Computed values

Ag$_{3}$CuI$_{4}$ (P$\bar{4}$3m) / GGA-PBE / unit-cell edge length a: 6.488 Å
C$_{2}$Mo$_{3}$N$_{4}$Ti$_{3}$ (P3m1), O substituting for N (O$_{N}$) (site 1 of 4), 8.33% O-doped / r²SCAN / unit-cell edge length a: 2.928 Å / c-axis length: 16.34 Å / mean dopant-site bond length (CN = 6): 2.180 Å / change in average atomic volume: 0.019 %
Ge$_{7}$Sn (P3m1) / GGA-PBEsol / unit-cell edge length a: 4.090 Å / c-axis length: 13.41 Å
N$_{4}$Nb$_{3}$Ta (P$\bar{6}$m2) / r²SCAN / unit-cell edge length a: 2.965 Å / c-axis length: 11.19 Å
tantalum arsenide (I4$_{1}$md), P substituting for As (P$_{As}$), 1 in every 18 substituted / GGA-PBEsol / unit-cell edge length a: 3.422 Å / c-axis length: 11.62 Å / mean dopant-site bond length (CN = 6): 2.549 Å / change in average atomic volume: -0.552 %
C$_{3}$GeSi$_{4}$ (Amm2), P substituting for Ge (P$_{Ge}$), 1 in every 4 substituted / r²SCAN / unit-cell edge length a: 3.248 Å / lattice parameter b: 6.607 Å / c-axis length: 9.313 Å / mean dopant-site bond length (CN = 4): 2.163 Å / change in average atomic volume: -0.848 %
Ir$_{3}$V (I4/mmm), Au substituting for Ir (Au$_{Ir}$) (site 2 of 2), 1 in every 24 substituted / r²SCAN / unit-cell edge length a: 3.831 Å / c-axis length: 7.610 Å / mean dopant-site bond length (CN = 12): 2.763 Å / change in average atomic volume: 0.778 %
dimolybdenum nitride (R$\bar{3}$m) / DFT-LDA / unit-cell edge length a: 2.858 Å / c-axis length: 14.69 Å / density ρ: 9.870 g/cm3 / mean distance to the closest neighbouring atom: 2.115 Å / shortest interatomic distance d$_{min}$: 2.115 Å [expt.: Mo2N (cubic, Fm-3m): density 9.46 g/cm³ (298 K)]
HfZr2TiN4 (I4/mmm) / GGA-PBEsol / unit-cell edge length a: 4.472 Å / c-axis length: 8.929 Å
strontium orthoplumbate (Pbam) / GGA-PBEsol / unit-cell edge length a: 6.138 Å / lattice parameter b: 10.07 Å / c-axis length: 3.500 Å [expt.: a = 6.155, b = 10.06, c = 3.498 Å (diffraction, on the paper's own axes)]
HfS$_{2}$Se$_{2}$Sn, freestanding sheet / r²SCAN / unit-cell edge length a: 3.713 Å / lattice parameter b: 6.556 Å / distance between the outermost atomic planes: 3.191 Å
rutile manganese(II) fluoride (P4$_{2}$/mnm) / r²SCAN / unit-cell edge length a: 4.867 Å / c-axis length: 3.298 Å [expt.: a = 4.87, c = 3.28 Å (rutile)]